First-principles data

Task: estimate the r2SCAN meta-GGA result for tetragonal Fe2Al intermetallic [I4/mcm].
Answer: volume 13.0 Å³ per atom

Task: estimate the DFT (PBEsol) result for ZnHfBi [P4/nmm].
Answer: volume 21.7 Å³ per atom

In experiments on unstrained MoP (P-6m2), the volume is 14.35 Å³/atom (diffraction).
Q: What does HSE06 hybrid DFT give for MoP [P-6m2] (-1% biaxial strain in the (11-20) plane)?
A: The volume is 13.9 Å³ per atom.

In experiments on ZrGeO4 (I41/a) at ambient pressure, the volume is 10.41 Å³/atom (diffraction).
Q: What does rigid-ion Morse (force field) give for orthorhombic ZrGeO4 [Cmmm] (at 6 GPa)?
A: The volume is 10.8 Å³ per atom.

Task: estimate the DFT-LDA result for monoclinic silver tin fluoride (Ag3SnF7) [Cm].
Answer: volume 12.9 Å³ per atom

Q: What does DFT (PBEsol) give for hexagonal Ca2Cu2AsSb [P-6m2]?
A: The volume is 21.0 Å³ per atom.

Task: estimate the MS-PBEl result for rhombohedral scandium gallium zinc oxide (ScGaZnO4) [R3m] (+1.5% biaxial strain in the (0001) plane).
Answer: volume 11.8 Å³ per atom

Q: What does LAK give for tetragonal PbMg4SeTe4 [I4/mmm] (at 2 GPa)?
A: The volume is 26.9 Å³ per atom.

Q: What does SevenNet-l3i5 (machine-learned potential) give for BaMgTe2 [Cm]?
A: The volume is 34.8 Å³ per atom.

Q: What does MACE-MPA-0 (machine-learned potential) give for RuPtAl2 [Pmmm]?
A: The volume is 13.9 Å³ per atom.

Task: estimate the PET-OMat-S (machine-learned potential) result for monoclinic ZnAl2Se3S [Cm].
Answer: volume 23.7 Å³ per atom

Task: estimate the DFT (PBEsol) result for tetragonal ScPtPd2 intermetallic [P4/mmm] (at 15 GPa).
Answer: volume 14.3 Å³ per atom

Task: estimate the AM05 result for tetragonal ZnMnSn intermetallic [P4/nmm] (remark: not the ground state).
Answer: volume 16.4 Å³ per atom

Q: What does DFT (PBEsol) give for NdTaSbO [P4/nmm]?
A: The volume is 19.5 Å³ per atom.

Q: What does TM give for monoclinic zirconium tantalum carbide (ZrTa2C) [C2/m]?
A: The volume is 16.1 Å³ per atom.

Task: estimate the r2SCAN+rVV10 result for rhombohedral Ni3Zn3Al intermetallic [R-3m].
Answer: volume 12.8 Å³ per atom